Ag6Si2O7 (P21): calculated and measured properties

### Volume
| source | value | notes |
|---|---|---|
| r2SCAN | 13.81 Å³/atom | calculated |
| lab | 13.73 Å³/atom | diffraction |